DFT results

1. cadmium telluride (CdTe), (110) surface, 9.1 Å thick film: HSE06@PBE calculated VBM–CBM gap 2.22 eV [expt.: CdTe (F-43m): band gap = 1.4 eV (p-type electrode)]
2. MgZnO2 (P-4m2): PBEsol+U calculated widest band gap in the vicinity of the Fermi level 2.290 eV, calculated highest occupied to lowest unoccupied eigenvalue gap 2.290 eV [expt.: MgZnO2 (alloy, P63mc): band gap = 4.5 eV (film)]
3. MnP-type chromium monophosphide: PBEsol density of states N(E) averaged over approximately E_F ± 0.4 eV 0.862 states/eV per atom
4. Ag4B3C (P-6m2): r2SCAN density ρ 7.532 g/cm^3, average nearest-neighbour interatomic distance 2.030 Å, a 4.490 Å, c-axis length 6.010 Å, average nearest-neighbor distance around B (CN = 2) 1.526 Å, average nearest-neighbor distance around C (CN = 2) 1.432 Å